DFT results

| Compound | Symmetry | System | experiment | Method | Remark | Result |
|---|---|---|---|---|---|---|
| theta-CuAl2 | I4/mcm | - | - | DFT (r2SCAN) | - | width of the hyperbolic range of photon energy 0.00 eV; chroma C* 4; lightness L* 88; redness a* -2; yellowness b* -3; least plasma energy over polarisations 8.53 eV |
| Cs2HfO3 | Cmcm | - | - | DFT (r2SCAN) | - | density 6.33 g/cm³; energy above competing phases -71 meV/atom; cohesive energy 5.40 eV/atom |
| Bi2NbSbO8 | C2 | - | - | hybrid DFT (HSE06) | - | theoretical least direct gap 3.52 eV |
| Y3Sb5O12 | I-43m | - | - | hybrid DFT (HSE06) | - | theoretical band gap 4.2 eV |
| NaLaRhH6 | P4_2/mmc | - | - | r2SCAN+rVV10 | - | density 4.70 g/cm³; energy above competing phases 8 meV/atom; cohesive energy 3.34 eV/atom; states at Fermi level 0.04 per eV per atom |
| SrHgBi | P6_3mc | - | - | hybrid DFT (HSE06) | - | density 8.25 g/cm³ |
| Mg3O2(OH)2 | P-3m1 | - | - | r2SCAN+rVV10 | - | net magnetic moment 0.0 μB/atom |
| LuCo2SiC | Cmcm | - | - | r2SCAN+rVV10 | - | volume 12 Å³/atom |
| Rb2ZrF6 | P-3m1 | - | - | hybrid DFT (HSE06) | - | theoretical band gap 9.1 eV |
| CeTh2O4S2 | I4/mmm | - | - | DFT (r2SCAN) | - | volume 16 Å³/atom |
| L12 Ni3Al | - | - | ordered moment 0.075 μB (cubic Cu3Au type (L1_2), for Ni, magnetisation), saturation moment per atom 0.0563 μB (magnetization measurement) | DFT (r2SCAN) | - | largest atomic moment 0.36 μB; magnetisation 0.24 T; size of the spin polarisation at Fermi level 60 %; lead of parallel spins over the best other order 27 meV per magnetic atom |
| CaHgO2 | R-3m | - | - | r2SCAN+rVV10 | - | density 6.68 g/cm³; energy above competing phases -90 meV/atom; cohesive energy 4.12 eV/atom |
| NaRhH3 | Cmcm | - | - | DFT (r2SCAN) | - | formation energy -0.3 eV/atom |
| BaLaSb | I4/mmm | - | - | r2SCAN+rVV10 | the magnetic order is undecided | largest atomic moment 0.37 μB; magnetisation 0.08 T; size of the spin polarisation at Fermi level 38 %; lead of parallel spins over the best other order 1.2 meV per magnetic atom |
| Li2SrSnS4 | I-42m | - | - | DFT (r2SCAN) | - | bulk modulus 41 GPa |
| PbGeTa2S4 | P-3m1 | - | - | DFT (r2SCAN) | - | volume 21 Å³/atom |
| YbGa4 | C2/m | - | - | DFT (r2SCAN) | - | formation energy -0.4 eV/atom |
| Lu2NCl2 | P-3m1 | - | - | r2SCAN+rVV10 | - | formation energy -2.3 eV/atom |
| KAgTe2 | P4/mbm | - | - | hybrid DFT (HSE06) | - | theoretical least direct gap 0.99 eV |
| HfTc2Al | Fm-3m | - | - | DFT-PBEsol | - | volume 15 Å³/atom |
| PbB2O3F2 | P31m | - | - | Boltzmann equation in r2SCAN | - | mean lattice thermal conductivity in r2SCAN at 300 K 9.22 W/(m K) |
| K2AuSb | Cmcm | - | - | DD-r2SCANH with spin-orbit coupling | - | theoretical band gap 1.7 eV |
| Mg4Al3Ge4 | C2/m | wavelength: 300, thickness: 10 | - | PBEsol, from the optical spectrum | - | plasma energy of the free electrons 4.88 eV |
| CsKSn2F6 | R3 | - | - | r2SCAN+rVV10 | - | formation energy -2.7 eV/atom |